Calculated properties

Formula; Symmetry; Case; Method; Remark; Result; measured
InZnTi₄N₂; P6̄m2; -; r2SCAN; without LO-TO splitting; top zone-centre optical mode 592 cm^-1; -
Pt₂La₂SbAs; C2/m; -; MACE-MPA-0 (machine-learned potential); -; Debye temperature from elastic constants 208.1 K; -
ZnAg₂Pt₂; I4/mmm; -; HSE06; -; bulk modulus B 144 GPa; -
Ga2Al5As2Sb5; R3m; -; PBEsol; -; "elastic stiffness constant C33 113.0 GPa; elastic stiffness constant C44 27.99 GPa; Poisson's ratio (Voigt–Reuss–Hill average) 0.265; empirically predicted hardness H_V 4.813 GPa; longitudinal wave speed c_L in a polycrystal 4.698 km/s; polycrystalline shear wave velocity 2.657 km/s"; -
Sr₄As₂O; I4mm; -; DD-RSH-CAM+SOC; -; calculated band gap 1.94 eV; -
Au₃CaB; P4mm; -; HSE06; -; bulk modulus B 112 GPa; -
ordered Mg₀.₅Zn₀.₅O; I4₁/amd; at 7.5 GPa; HSE06; -; calculated band gap 3.95 eV; Mg0.5Zn0.5O (alloy, P63mc): band gap = 4.5 eV (film)
Sc2TiInO; P4/mmm; -; HSE06; -; "polycrystalline shear wave velocity 3.423 km/s; Debye temperature from elastic constants 442.3 K"; -